{"formula": "Ba-Sr-Pd compound Ba2Sr8Pd", "sg": "P-1", "xc": "r²SCAN", "second-order elastic constant C44 [GPa]": 6.5, "second-order elastic constant C55 [GPa]": 7.5, "second-order elastic constant C66 [GPa]": 5.0, "second-order elastic constant C14 [GPa]": 0.1, "second-order elastic constant C15 [GPa]": -0.3, "second-order elastic constant C16 [GPa]": -3.2}
{"formula": "Rh-In-Sn compound RhInSn3", "sg": "C2/m", "xc": "r²SCAN", "second-order elastic constant C44 [GPa]": 31.4, "second-order elastic constant C55 [GPa]": 44.2, "second-order elastic constant C66 [GPa]": 22.3, "second-order elastic constant C15 [GPa]": 5.0, "second-order elastic constant C25 [GPa]": -4.7, "second-order elastic constant C35 [GPa]": -7.2}
{"formula": "Te2SO7", "sg": "Pmn2_1", "xc": "r2SCAN+rVV10", "second-order elastic constant C44 [GPa]": 28.2, "second-order elastic constant C55 [GPa]": 28.4, "second-order elastic constant C66 [GPa]": 24.1}
{"formula": "Dy-Ni-Ga compound DyNiGa4", "sg": "Cmcm", "xc": "r²SCAN", "second-order elastic constant C44 [GPa]": 44.8, "second-order elastic constant C55 [GPa]": 71.5, "second-order elastic constant C66 [GPa]": 51.7}
{"formula": "Ba-Au-In compound BaAuIn4", "sg": "Cmcm", "xc": "r²SCAN", "second-order elastic constant C11 [GPa]": 84.3, "second-order elastic constant C12 [GPa]": 27.7, "second-order elastic constant C13 [GPa]": 46.6, "second-order elastic constant C22 [GPa]": 89.6, "second-order elastic constant C23 [GPa]": 19.6, "second-order elastic constant C33 [GPa]": 72.5}
{"formula": "VNiAs (vanadium nickel arsenide)", "sg": "P-62m", "xc": "r²SCAN", "second-order elastic constant C11 [GPa]": 255, "second-order elastic constant C12 [GPa]": 101, "second-order elastic constant C13 [GPa]": 113, "second-order elastic constant C33 [GPa]": 240, "second-order elastic constant C44 [GPa]": 84.4}
{"formula": "EuY2Se4 (europium yttrium selenide)", "sg": "Pnma", "xc": "r2SCAN+rVV10", "second-order elastic constant C44 [GPa]": 37.6, "second-order elastic constant C55 [GPa]": 21.0, "second-order elastic constant C66 [GPa]": 28.3}
{"formula": "Sb4O5Br2", "sg": "P2_1/c", "xc": "r²SCAN", "second-order elastic constant C46 [GPa]": -1.1}
{"formula": "BaTi2F10 (barium titanium fluoride)", "sg": "C2/c", "xc": "r²SCAN", "second-order elastic constant C11 [GPa]": 67.5, "second-order elastic constant C12 [GPa]": 41.6, "second-order elastic constant C13 [GPa]": 48.0, "second-order elastic constant C22 [GPa]": 84.4, "second-order elastic constant C23 [GPa]": 40.9, "second-order elastic constant C33 [GPa]": 63.3}
{"formula": "Sc4BSe3", "sg": "Cmmm", "xc": "r²SCAN", "second-order elastic constant C44 [GPa]": 55.6, "second-order elastic constant C55 [GPa]": 80.9, "second-order elastic constant C66 [GPa]": 57.4}
{"formula": "Ba3SrNb2O9", "sg": "P-3m1", "xc": "r²SCAN", "second-order elastic constant C11 [GPa]": 204, "second-order elastic constant C12 [GPa]": 71.3, "second-order elastic constant C13 [GPa]": 66.1, "second-order elastic constant C33 [GPa]": 107, "second-order elastic constant C44 [GPa]": 60.6, "second-order elastic constant C14 [GPa]": -7.2}
{"formula": "β-ruthenium tetraphosphide", "sg": "P-1", "xc": "r²SCAN", "second-order elastic constant C44 [GPa]": 144, "second-order elastic constant C55 [GPa]": 144, "second-order elastic constant C66 [GPa]": 140, "second-order elastic constant C14 [GPa]": -7.6, "second-order elastic constant C15 [GPa]": -1.3, "second-order elastic constant C16 [GPa]": -0.7}
{"formula": "Ba3Al2Ge4", "sg": "C2/m", "xc": "r²SCAN", "second-order elastic constant C44 [GPa]": 30.6, "second-order elastic constant C55 [GPa]": 29.3, "second-order elastic constant C66 [GPa]": 43.3, "second-order elastic constant C15 [GPa]": 4.0, "second-order elastic constant C25 [GPa]": -1.6, "second-order elastic constant C35 [GPa]": 1.7}
{"formula": "AsSeS", "sg": "C2/m", "xc": "r2SCAN+rVV10", "second-order elastic constant C44 [GPa]": 13.9, "second-order elastic constant C55 [GPa]": 6.6, "second-order elastic constant C66 [GPa]": 9.6, "second-order elastic constant C15 [GPa]": -3.1, "second-order elastic constant C25 [GPa]": 3.0, "second-order elastic constant C35 [GPa]": 2.7}
{"formula": "Ca2IrPdAl4", "sg": "Amm2", "xc": "r²SCAN", "second-order elastic constant C44 [GPa]": 34.5, "second-order elastic constant C55 [GPa]": 33.9, "second-order elastic constant C66 [GPa]": 70.0}
{"formula": "Ca-Mg compound CaMg2", "sg": "P6_3/mmc", "xc": "r²SCAN", "second-order elastic constant C11 [GPa]": 65.3, "second-order elastic constant C12 [GPa]": 17.7, "second-order elastic constant C13 [GPa]": 12.8, "second-order elastic constant C33 [GPa]": 70.0, "second-order elastic constant C44 [GPa]": 19.2, "lab value": "C11 61.2 GPa, C12 15.9 GPa (hexagonal, single crystal, 298 K, adiabatic), C13 15 GPa (hexagonal, single crystal, 298 K, adiabatic), C33 65.5 GPa (single crystal, single-crystal measurement), C44 19.3 GPa (single crystal, single-crystal measurement)"}
{"formula": "ZnBeTe2", "sg": "R3m", "xc": "r2SCAN+rVV10", "second-order elastic constant C11 [GPa]": 102, "second-order elastic constant C12 [GPa]": 34.0, "second-order elastic constant C13 [GPa]": 29.2, "second-order elastic constant C33 [GPa]": 116, "second-order elastic constant C44 [GPa]": 28.4, "second-order elastic constant C14 [GPa]": -8.8}
{"formula": "Co3NbO8 (cobalt niobium oxide)", "sg": "Cc", "xc": "r2SCAN+U", "second-order elastic constant C44 [GPa]": 58.5, "second-order elastic constant C55 [GPa]": 57.7, "second-order elastic constant C66 [GPa]": 85.2, "second-order elastic constant C15 [GPa]": -3.3, "second-order elastic constant C25 [GPa]": -0.5, "second-order elastic constant C35 [GPa]": -2.7}
{"formula": "Gd8Sn3O8", "sg": "C2/m", "xc": "r²SCAN", "second-order elastic constant C46 [GPa]": 2.7}
{"formula": "Ca6MgIn", "sg": "I4/mmm", "xc": "r²SCAN", "second-order elastic constant C11 [GPa]": 41.4, "second-order elastic constant C12 [GPa]": 7.3, "second-order elastic constant C13 [GPa]": 20.0, "second-order elastic constant C33 [GPa]": 28.8, "second-order elastic constant C44 [GPa]": 22.8, "second-order elastic constant C66 [GPa]": 16.3}
{"formula": "C7H12N6", "sg": "P-1", "xc": "r2SCAN+rVV10", "second-order elastic constant C24 [GPa]": 1.8, "second-order elastic constant C25 [GPa]": 0.1, "second-order elastic constant C26 [GPa]": -1.5, "second-order elastic constant C34 [GPa]": 16.2, "second-order elastic constant C35 [GPa]": -8.8, "second-order elastic constant C36 [GPa]": -4.4}
{"formula": "RuS", "sg": "P4/nmm", "xc": "r2SCAN+rVV10", "second-order elastic constant C11 [GPa]": 191, "second-order elastic constant C12 [GPa]": 167, "second-order elastic constant C13 [GPa]": 30.2, "second-order elastic constant C33 [GPa]": 36.4, "second-order elastic constant C44 [GPa]": 13.5, "second-order elastic constant C66 [GPa]": 159}
{"formula": "Y-Co-Ir-Zn compound Y2CoIrZn", "sg": "Imm2", "xc": "r²SCAN", "second-order elastic constant C11 [GPa]": 153, "second-order elastic constant C12 [GPa]": 78.7, "second-order elastic constant C13 [GPa]": 87.2, "second-order elastic constant C22 [GPa]": 164, "second-order elastic constant C23 [GPa]": 57.1, "second-order elastic constant C33 [GPa]": 161}
{"formula": "FeSnWO6 (iron tin tungsten oxide)", "sg": "C2/c", "xc": "r2SCAN+U", "second-order elastic constant C46 [GPa]": -1.3}
{"formula": "Ba-Au-Ga compound BaAuGa", "sg": "P-6m2", "xc": "r²SCAN", "second-order elastic constant C11 [GPa]": 80.6, "second-order elastic constant C12 [GPa]": 47.4, "second-order elastic constant C13 [GPa]": 33.3, "second-order elastic constant C33 [GPa]": 54.3, "second-order elastic constant C44 [GPa]": 17.8}
{"formula": "YNiC2", "sg": "Amm2", "xc": "r²SCAN", "second-order elastic constant C11 [GPa]": 222, "second-order elastic constant C12 [GPa]": 68.6, "second-order elastic constant C13 [GPa]": 79.6, "second-order elastic constant C22 [GPa]": 400, "second-order elastic constant C23 [GPa]": 160, "second-order elastic constant C33 [GPa]": 339}
{"formula": "diniobium nitride (Nb2N)", "sg": "Pnnm", "xc": "r²SCAN", "second-order elastic constant C11 [GPa]": 414, "second-order elastic constant C12 [GPa]": 175, "second-order elastic constant C13 [GPa]": 205, "second-order elastic constant C22 [GPa]": 458, "second-order elastic constant C23 [GPa]": 164, "second-order elastic constant C33 [GPa]": 415}
{"formula": "molybdenum diphosphide (MoP2)", "sg": "C2/m", "xc": "r²SCAN", "second-order elastic constant C46 [GPa]": 38.3}
{"formula": "Y-Co-Sn compound YCoSn", "sg": "Pnma", "xc": "r²SCAN", "second-order elastic constant C11 [GPa]": 132, "second-order elastic constant C12 [GPa]": 40.6, "second-order elastic constant C13 [GPa]": 49.9, "second-order elastic constant C22 [GPa]": 169, "second-order elastic constant C23 [GPa]": 54.8, "second-order elastic constant C33 [GPa]": 115}
{"formula": "Sc4Te4Se", "sg": "C2/m", "xc": "r2SCAN+rVV10", "second-order elastic constant C46 [GPa]": -6.5}
{"formula": "SrYCuS3 (strontium yttrium copper sulfide)", "sg": "Cmcm", "xc": "r²SCAN", "remark": "elastically unstable", "second-order elastic constant C11 [GPa]": 142, "second-order elastic constant C12 [GPa]": 38.4, "second-order elastic constant C13 [GPa]": 25.8, "second-order elastic constant C22 [GPa]": 91.5, "second-order elastic constant C23 [GPa]": 33.4, "second-order elastic constant C33 [GPa]": 115}
{"formula": "HfTaNiP", "sg": "P21/m", "xc": "r²SCAN", "second-order elastic constant C46 [GPa]": -10.7}